DFT results

LaYTa2O8 (P2), +1.6% uniaxial strain along [001], other dimensions held by GGA-PBEsol → mean nearest-neighbour distance 1.999 Å, shortest center-to-vertex distance in the Y coordination polyhedron 2.305 Å, longest Y–X distance (X = first-shell neighbor) 2.580 Å
L12-ordered NiPd3 by EAM (force field) → vL (polycrystal) 4.760 km s⁻¹, polycrystalline shear wave velocity 2.179 km s⁻¹, θD from elastic constants 303.2 K
Na2Mn2PAs (P4mm), FM state by GGA-PBEsol → unit-cell edge length a 3.755 Å, unit-cell edge length c 7.143 Å, calculated density 4.315 g cm⁻³, mean nearest-neighbour distance 2.501 Å
vanadium disulfide, ultrathin sheet, biaxially strained in plane by +2% by GGA-PBE → mean nearest-neighbour distance 2.390 Å, geometric thickness (center to center of the outermost atoms) 2.961 Å, shortest center-to-vertex distance in the V coordination polyhedron 2.390 Å, longest V–X distance (X = first-shell neighbor) 2.390 Å
Mg2CdZnO4 (R3m) by PBE+D2 → calculated smallest direct gap 1.411 eV
ZrWGe4 (P2), biaxial ε∥ = +1.5%, (001) plane by optB88-vdW → N(E) within ~0.4 eV of EF 0.374 states/eV per atom
W (Im-3m), -1% biaxial strain in the (110) plane by GFN1-xTB (tight binding) → strain energy Es 6.110 meV/atom, average of the two in-plane principal stresses (tension taken as positive) -5.923 GPa
Co2Cu (P4/mmm) by TPSS → calculated band-gap energy 0.00 eV
Sb6SSe4Te4, ultrathin sheet by DFT-LDA (remark: doubtful: it includes the strain energy of another functional's geometry) → heat of formation -0.17 eV atom⁻¹
Nb2TiVO8 (Cm) by MACE-MPA-0 (machine-learned potential) → volume 13.5 Å³/atom
In2GaSe3, ultrathin sheet, +1% uniaxial strain along the shortest lattice vector by WC → directionally averaged hole effective mass (harmonic mean) 2.843 m0
2H-WSe2 (P63/mmc) by r2SCAN+rVV10 → volume 20.7 Å³/atom; vs experiment: volume = 20.15 Å³/atom (diffraction)